{"formula": "In2Te3", "sg": "No. 166", "case": "two-dimensional structure, layer count 3", "xc": "PBEsol+D3", "workfunction [eV]": 5.09}
{"formula": "Co3Al8", "sg": "No. 12", "case": "(100)-oriented surface, 8.0 Å thick", "xc": "r2SCAN meta-GGA", "DOS within ~0.2 eV of EF [states/eV per atom]": 0.398}
{"formula": "SnPt2S2TeSe3", "case": "two-dimensional structure", "xc": "DFT-LDA", "remark": "doubtful", "ionization potential [eV]": 5.81}
{"formula": "anti-CdI2-type Ta2C", "xc": "DFT (PBE)", "cell parameter a [Å]": 3.123, "unit-cell parameter c [Å]": 4.964, "volumetric mass density [g/cm^3]": 14.81, "mean nearest-neighbor separation [Å]": 2.198, "shortest nearest-neighbor distance [Å]": 2.198, "experimental value": "a = 3.091 Å (α, hexagonal), density = 15.1 g/cm³ (298 K)"}
{"formula": "ordered Ge0.5SiSn0.5C", "sg": "No. 156", "case": "(11-20)-oriented surface, 3.5 Å thick", "xc": "DFT (PBE)", "computed VBM–CBM gap [eV]": 0.90}
{"formula": "TiVMnCo", "sg": "P4mm", "case": "(110) surface, 6.2 Å film", "xc": "PET-OMat-S (machine-learned potential)", "γ_surf [J/m2]": 2.35}
{"formula": "ordered W0.75Mo0.25Se2", "sg": "No. 6", "xc": "PBE+D3(BJ)", "volumetric mass density [g/cm^3]": 8.704, "mean nearest-neighbor separation [Å]": 2.543, "cell parameter a [Å]": 5.911, "unit cell dimension b [Å]": 3.281, "unit-cell parameter c [Å]": 12.58, "angle β between the conventional lattice vectors a and c [deg]": 90.13}
{"formula": "ordered SnS1.25Se0.75", "sg": "No. 8", "xc": "DFT (PBEsol)", "computed maximum bandgap in the neighbourhood of the Fermi energy [eV]": 0.452, "computed E_LUMO − E_HOMO [eV]": 0.452, "experimental value": "SnS1.25Se0.75 (alloy, P-3m1): optical gap = 1.71 eV (300 K, piezoreflectance)"}
{"formula": "orthorhombic BaTiO3", "xc": "r²SCAN+rVV10", "atomic volume [Å3/atom]": 12.8, "experimental value": "volume = 12.87 Å³/atom (diffraction)"}
{"formula": "Cs2CaSnBr6", "sg": "No. 123", "xc": "DFT (PBE)", "atomic volume [Å3/atom]": 39.9}
{"formula": "Pt2Mo-type VNi2", "sg": "No. 71", "case": "(001)-oriented surface, 7.5 Å thick", "xc": "r2SCAN meta-GGA", "remark": "doubtful: it includes the strain energy of another functional's geometry", "γ_surf [J/m2]": 2.98}
{"formula": "MgSiO3", "sg": "No. 44", "xc": "DFT (PBE)", "heat of formation [eV atom⁻¹]": -2.58, "experimental value": "MgSiO3 (enstatite (orthorhombic), Pbca): formation enthalpy = -1546.8 kJ/mol, or -3.2063 eV/atom (298.15 K)"}